Q: What does PBEsol give for a slab model of the (100) surface of TaGa3 intermetallic (t ≈ 10 Å, outermost Ga atoms replaced with Al)?
A: The mean distance to the nearest neighbour is 2.675 Å, the height between the outermost atoms is 7.764 Å and the distance from a replaced site to the nearest atom of the rest of the film is 2.686 Å.

Task: estimate the MACE-MPA-0 (machine-learned potential) result for Ni3CuAl4 in R-3m.
Answer: formation energy -0.5 eV/atom

Q: What does LDA give for a two-dimensional structure of C1 Te2 Ti2 in I4/mmm, no. 139 (2 layers thick)?
A: The work function is 4.8 eV.

Q: What does r2SCAN+D3(BJ) give for β-GaSe in P63/mmc, no. 194?
A: The volume is 24 Å³/atom.
Experimentally, it has a volume of 24.24 Å³/atom (diffraction).

Task: estimate the LDA result for the (110) surface of TiNiCu in I4mm (6.5 Å film).
Answer: mean distance to the nearest neighbour 2.428 Å, distance between the film's outermost nuclei 4.402 Å and shortest distance between two atoms 2.342 Å

Task: estimate the RPBE result for a (110) slab of LiAgCl2 (lithium silver chloride) in P4/mmm, no. 123 (film thickness 13.3 Å) (remark: doubtful: it includes the strain energy of another functional's geometry).
Answer: surface energy -0.1 J/m2

Task: estimate the PBE+D3 result for Ge1 Hg2 O4 in Fddd, no. 70.
Answer: electron effective mass 0.44 m_e

Q: What does PBEsol give for CsKBi2O6 (cesium potassium bismuth oxide) in Fm-3m, no. 225?
A: The transverse speed of sound in a polycrystal is 3.084 km/s and the elastic Debye temperature is 405.9 K.

Q: What does LDA give for face-centered cubic Au?
A: The lattice constant a is 4.045 Å.
Experiment gives it a = 4.08 Å (fcc).

Task: estimate the PBEsol result for hexagonal LaCl3.
Answer: formation energy -2.5 eV/atom
In experiments on LaCl3 (P63/m), the formation enthalpy is -1071.4 kJ/mol (298 K).

Q: What does PBEsol give for neutral Al on the Sb site in Al3 As1 Sb2 in Cm, no. 8 (-1% biaxial strain in the (001) plane, 30-atom supercell) (remark: doubtful)?
A: The net spin moment of the cell is 0.497 μB and the largest spin moment on one atom is 0.043 μB.

Q: What does HSE06 give for a neutral Ge vacancy (site 1 of 5) in Sn2Ge5Si5 in P3m1 (36-atom cell)?
A: The net spin moment of the cell is 0.000 μB and the largest spin moment on one atom is 0.000 μB.

Q: What does PBE give for Ge1 Ni3 Pt1 Si3 in Pm, no. 6?
A: The formation energy is -0.5 eV/atom.

Q: What does RPBE+D3 give for Al1 As1 Ga1 N1 in P3m1, no. 156?
A: The density of states within about 0.4 eV of the Fermi level is 0.083 states/eV per atom.

Task: estimate the r2SCAN+rVV10 result for a two-dimensional structure of CdI2-type FeBr2 (layer count 1).
Answer: work function 5.2 eV

Q: What does PBEsol give for a (10-10) slab of MnFe2 intermetallic in P-3m1, no. 164 (film thickness 6.8 Å)?
A: The surface energy is 3.2 J/m2.

Task: estimate the PBE result for a neutral Ti monovacancy in ordered Hf0.5Ti0.5Si2 in Amm2, no. 38 (30-atom host supercell, chemical potentials taken from the elemental phases) (remark: doubtful: it includes the strain energy of another functional's geometry).
Answer: formation energy 2.5 eV

Q: What does LDA give for a (010) slab of Bi1 S1 Sb1 Te2 in C2/m, no. 12 (film thickness 6.3 Å) (remark: doubtful: it includes the strain energy of another functional's geometry)?
A: The surface energy is 0.5 J/m2.

Q: What does PBEsol give for hexagonal close-packed Re?
A: The lattice constant a is 2.751 Å, the lattice constant c is 4.442 Å, the density is 21.24 g/cm³, the mean distance to the nearest neighbour is 2.731 Å and the shortest distance between two atoms is 2.731 Å.
When it is measured, a = 2.761, c = 4.458 Å (hcp, X-ray diffraction) and the density is 21 g/cm³ (hex).

Task: estimate the SevenNet-l3i5 (machine-learned potential) result for a (11-20) slab of AlB2-type ZrB2 (film thickness 7.8 Å).
Answer: surface energy 2.4 J/m2

Q: What does r²SCAN give for a (010) slab of C3 Mo1 Si2 in Imm2, no. 44 (film thickness 14.4 Å) (remark: doubtful: it includes the strain energy of another functional's geometry)?
A: The surface energy is 1.7 J/m2.

Task: estimate the PET-MAD-S 1.6 (machine-learned potential) result for As1 Br1 Pt1 in P3m1, no. 156 (remark: doubtful: it includes the strain energy of another functional's geometry).
Answer: formation energy -0.4 eV/atom

Task: estimate the r²SCAN result for Ru4IrCu3Al6 intermetallic in Amm2, no. 38.
Answer: lattice constant a 3.014 Å, lattice constant b 4.124 Å and lattice constant c 29.57 Å

Q: What does PBE give for CoGa3 in P42/mnm?
A: The lattice constant a is 6.274 Å, the lattice constant c is 6.486 Å, the density is 6.975 g/cm³, the mean distance to the nearest neighbour is 2.379 Å and the shortest distance between two atoms is 2.373 Å.
Measurements on it find a = 6.26, c = 6.48 Å (CoGa3 type, tP16).